Simulation summary

In$_3$P$_2$Sb in No. 119, at a pressure of 4.5 GPa by DFT-PBEsol → cell volume per atom 26.4 Å³/atom
alpha-PbO2-type TiO$_2$, +1% uniaxial strain parallel to [010] by DFT-PBEsol → cell length a 4.522 Å, b-axis lattice constant 5.553 Å, length of lattice vector c 4.876 Å, calculated density 4.332 g/cm3, mean nearest-neighbour distance 1.871 Å, d$_{min}$(O–first shell) 1.871 Å [expt.: TiO2 (Pbcn): a = 4.531, b = 5.501, c = 4.906 Å (powder, on the paper's own axes); unstrained TiO2 (α-PbO2 type, orthorhombic, Pbcn): density 4.35 g/cm³ (theoretical (X-ray) density)]
Ti$_2$W$_5$ in No. 69 by EAM (force field) → lowest zone-centre optic mode frequency (negative when imaginary) 31.16 cm-1
V$_3$Sb$_2$Se$_3$ in No. 189 by SevenNet-0 (machine-learned potential) (remark: without LO-TO splitting) → highest-frequency Γ mode without LO–TO splitting 220 cm-1
Na$_2$TaNbO$_6$ in No. 38, +2.4% uniaxial strain parallel to [010] by DFT-PBE → cell length a 7.870 Å, b-axis lattice constant 5.773 Å, length of lattice vector c 5.640 Å, calculated density 5.390 g/cm3, mean nearest-neighbour distance 2.032 Å, d$_{min}$(Ta–first shell) 1.931 Å
Mo3HfS8 in P-6m2 by PET-OMAD-S (machine-learned potential) (remark: doubtful: it includes the strain energy of another functional's geometry) → formation enthalpy -1.04 eV/atom
Ru$_3$AgS$_3$ in No. 176 by DFT (LDA) → density of states within about 0.4 eV of the Fermi energy 0.766 states/eV per atom
PbSn$_2$SSe$_2$ in No. 164, under biaxial strain of -1.2% in the (11-20) plane by DFT-PBEsol → strain energy per atom 2.748 meV/atom, direction-averaged in-plane stress σ$_{ip}$ (positive for tension) -1.328 GPa
W5Mo2C7 in Cm, +3.6% uniaxial strain along [001] by PET-OMAD-S (machine-learned potential) → strain energy per atom 22.95 meV/atom, σ$_{uniaxial}$ (tensile > 0) 19.55 GPa
Al2GaN3 in I4/mmm by WC → calculated bandgap energy 2.54 eV [expt.: Al2GaN3 (alloy, P63mc): band gap 4.87 eV (film, optical transmittance and reflectance)]
Fe2PtNi2 in I4mm by PET-OMat-S (machine-learned potential) (remark: without LO-TO splitting) → highest-frequency Γ mode without LO–TO splitting 270 cm-1
GaAl$_2$Sb$_3$ in No. 156 by revPBE+D3(BJ) (remark: doubtful: it includes the strain energy of another functional's geometry) → formation enthalpy -0.02 eV/atom
RbCsGeF$_6$ in No. 156 by SevenNet-l3i5 (machine-learned potential) → G$_{VRH}$ 7.50 GPa, E$_{VRH}$ 18.87 GPa, c$_{11}$ 36.59 GPa, c$_{12}$ 13.48 GPa, c$_{13}$ 6.47 GPa, c$_{33}$ 11.93 GPa
YGaO$_3$ in No. 194, at a pressure of 3 GPa by DFT-PBEsol → cell length a 3.491 Å, length of lattice vector c 11.42 Å, calculated density 5.694 g/cm3, mean nearest-neighbour distance 1.974 Å, avg. NN distance at the Y site (6 neighbors) 2.243 Å
rock-salt ZnO by optB88-vdW → G$_{VRH}$ 63.78 GPa, E$_{VRH}$ 170.0 GPa, c$_{11}$ 228.4 GPa, c$_{12}$ 140.0 GPa, c$_{44}$ 81.57 GPa [expt.: ZnO (P63mc): Young's modulus 119 GPa (ceramic, 298 K, 0.5% porosity); ZnO (hexagonal, P63mc): shear modulus 45 GPa (293 K, polycrystal average from single-crystal data)]
Zn$_2$SSe in No. 31, under biaxial strain of +1.6% in the (010) plane by DFT-r2SCAN → strain energy per atom 4.288 meV/atom, direction-averaged in-plane stress σ$_{ip}$ (positive for tension) 2.005 GPa
osbornite (TiN) by DFT (LDA) → density of states within about 0.2 eV of the Fermi energy 0.389 states/eV per atom, Fermi-surface average of v$_F$ 7.542 10⁵ m/s
LaBiTe$_3$ in No. 63 by DFT-HSE06 (remark: doubtful: the step to a band edge, which was taken from another method's bands, may not hold here) → calculated bandgap energy 0.52 eV
Nb$_2$WMoTe$_8$ in No. 25 by DFT (LDA) (remark: doubtful: it includes the strain energy of another functional's geometry) → formation enthalpy -0.32 eV/atom
ScInO$_3$ in No. 155, under biaxial strain of +2% in the (0001) plane by PW91 → calculated minimum direct band gap 2.820 eV
LuSi2NbO8 in I-4m2 by RPBE (remark: doubtful) → electron effective mass m* 2.21 m₀
TaWAs$_2$ in No. 25, under biaxial strain of -1.2% in the (100) plane by PET-OMat-S (machine-learned potential) → cell volume per atom 16.8 Å³/atom
TaWMo$_2$N$_2$ in No. 11, -3% uniaxial strain parallel to [100] by DFT-PBEsol → maximum first-shell bond length around tungsten 2.223 Å, mean transverse normal strain 1.004 %
SnWO5 in Pmn21, -3% uniaxial strain along [100] by DFT-PBE → cell volume per atom 14.4 Å³/atom